{"formula": "AlZn₄Pd₅", "sg": "P4/mmm", "xc": "r2SCAN meta-GGA", "lattice constant a [Å]": 3.100, "lattice constant c [Å]": 14.54, "density [g/cm³]": 9.751, "mean distance to the nearest neighbour [Å]": 2.619}
{"formula": "orthorhombic CaCl₂", "sg": "Pnnm", "xc": "DFT (PBEsol)", "lattice constant a [Å]": 6.188, "lattice constant b [Å]": 6.417, "lattice constant c [Å]": 4.127, "density [g/cm³]": 2.249, "mean distance to the nearest neighbour [Å]": 2.720, "experiment": "a = 6.24, c = 4.2 Å (on the paper's own axes), density 2.152 g/cm³ (hydrophilite, 288 K)"}
{"formula": "Fe₃Pb₄O₈Cl", "sg": "P4/mmm", "case": "at 3 GPa", "xc": "r2SCAN meta-GGA", "lattice constant a [Å]": 3.893, "lattice constant c [Å]": 15.20, "density [g/cm³]": 8.361, "mean distance to the nearest neighbour [Å]": 2.167, "shortest distance from Pb to its first shell of neighbours [Å]": 2.393, "longest distance from Pb to its first shell of neighbours [Å]": 2.765, "experiment": "Fe3Pb4O8Cl (P4/mmm) at ambient pressure: a = 3.905, c = 15.252 Å (10 K, neutron powder diffraction); Fe3Pb4O8Cl (hematophanite, P4/mmm) at ambient pressure: density 7.7 g/cm³"}
{"formula": "S", "sg": "Pnnm", "case": "at 6 GPa", "xc": "r2SCAN+D3(BJ)", "lattice constant a [Å]": 4.090, "lattice constant b [Å]": 8.761, "lattice constant c [Å]": 13.43, "density [g/cm³]": 2.656, "mean distance to the nearest neighbour [Å]": 2.033, "shortest distance from S to its first shell of neighbours [Å]": 2.030, "experiment": "S (Pnnm): a = 4.725, b = 9.104, c = 14.532 Å (diffraction, on the paper's own axes); S (cyclododecasulfur (S12), orthorhombic, Pnnm) at ambient pressure: density 2.04 g/cm³ (single crystal)"}
{"formula": "ordered ScTi₃As₀.₅P₁.₅", "sg": "Amm2", "xc": "r2SCAN meta-GGA", "lattice constant a [Å]": 5.204, "lattice constant b [Å]": 5.204, "lattice constant c [Å]": 14.16, "density [g/cm³]": 4.720, "mean distance to the nearest neighbour [Å]": 2.621}
{"formula": "HI₃", "sg": "P2₁/m", "case": "at 3 GPa", "xc": "HSE06+D3", "lattice constant a [Å]": 5.521, "lattice constant b [Å]": 4.092, "lattice constant c [Å]": 11.13, "density [g/cm³]": 5.160, "mean distance to the nearest neighbour [Å]": 2.143, "shortest distance from I to its first shell of neighbours [Å]": 1.624}
{"formula": "AsS", "sg": "C2/c", "case": "at 4.5 GPa", "xc": "r2SCAN+D3(BJ)", "lattice constant a [Å]": 9.393, "lattice constant b [Å]": 8.602, "lattice constant c [Å]": 8.520, "density [g/cm³]": 4.250, "mean distance to the nearest neighbour [Å]": 2.227, "shortest distance from As to another atom [Å]": 2.220, "experiment": "AsS (pararealgar, P21/c) at ambient pressure: density 3.5 g/cm³ (from X-ray cell)"}
{"formula": "HgNi₂Sc₃", "sg": "P4/mmm", "xc": "r2SCAN meta-GGA", "remark": "doubtful: the k-mesh, or the interpolation on it, may be too coarse", "lattice constant a [Å]": 3.179, "lattice constant c [Å]": 10.37}
{"formula": "Al₄AuCaGe₂", "sg": "R3̄m", "xc": "r2SCAN meta-GGA", "lattice constant a [Å]": 4.180, "lattice constant c [Å]": 32.10, "density [g/cm³]": 5.027, "mean distance to the nearest neighbour [Å]": 2.628}
{"formula": "PdLa₂P₂", "sg": "P6₃/mmc", "case": "at 1.5 GPa", "xc": "r2SCAN meta-GGA", "lattice constant a [Å]": 4.259, "lattice constant c [Å]": 14.92, "density [g/cm³]": 6.321, "mean distance to the nearest neighbour [Å]": 2.792, "mean distance from the P site to its first shell of neighbours [Å]": 2.829}
{"formula": "cubic Laves phase Co₂Nb", "case": "-3.6% uniaxial strain along [111]", "xc": "r2SCAN meta-GGA", "lattice constant a [Å]": 6.637, "density [g/cm³]": 9.592, "mean distance to the nearest neighbour [Å]": 2.435, "shortest distance from Co to its first shell of neighbours [Å]": 2.310, "longest distance from Co to its first shell of neighbours [Å]": 2.382, "mean transverse strain [%]": 1.009, "experiment": "unstrained Co2Nb (Cu2Mg type (C15), Fd-3m): a = 6.74 Å"}
{"formula": "1T-SiTe₂", "xc": "r2SCAN+D3(BJ)", "lattice constant a [Å]": 3.779, "lattice constant c [Å]": 6.733, "density [g/cm³]": 5.649, "mean distance to the nearest neighbour [Å]": 2.709, "shortest distance from Si to its first shell of neighbours [Å]": 2.709, "longest distance from Si to its first shell of neighbours [Å]": 2.709, "experiment": "SiTe2 (phase not stated): density 4.39 g/cm³"}